Calculated properties

In experiments on LiClO4 (Pnma), the formation enthalpy is -380.74 kJ/mol (298.15 K). With hybrid DFT (HSE06), we obtain for lithium perchlorate (LiClO4) (#62) an E_form of -0.56 eV atom⁻¹.
Experimentally, SiP2 (Pa-3) has a volume of 15.36 Å³/atom (diffraction). Calculations on pyrite-type silicon diphosphide (#205) with optB86b-vdW yield a volume per atom of 15.7 A^3/atom.
As measured, TiB2 (P6/mmm) has a shear modulus of 249 GPa (ceramic), a Young's modulus of 560 GPa (298 K), a Poisson's ratio of 0.11 (298 K), a C11 of 690 GPa (hexagonal, single crystal, 298 K), a C12 of 48.98 GPa (single crystal, 300 K) and a C13 of 93 GPa (single crystal, dynamic resonance). Calculations on AlB2-type titanium diboride with HSEsol yield an isotropic shear modulus of 289 GPa, a polycrystalline elastic modulus E of 647 GPa, an isotropic Poisson ratio ν of 0.119, a C11 of 726 GPa, a C12 of 73.5 GPa and a C13 of 115 GPa.
With DFT (PBEsol), we obtain for rock-salt samarium(II) telluride (#225) (explicit 4f valence electrons) a magnetic moment per atom of 2.97 μB/atom.